DFT results

According to PET-OMat-S (machine-learned potential), SiO2 (P6222) (+1% biaxial strain in the (11-20) plane) has a volume of 14.2 Å³/atom. When unstrained SiO2 (P6222) is measured, the volume is 13.23 Å³/atom (diffraction).